First-principles data

compound, space group, system, theory, calculated Eg^dir [eV], measured
chalcopyrite AlCuS₂, "I-42d, No. 122", -, GLLB-SC, 3.622, band gap 3.46 eV
GaN, -, +1.2% isotropic strain within the (11-20) plane, GW (G0W0@PBE), 2.579, "unstrained GaN (wurtzite, P63mc): band gap 3.39 eV (298 K)"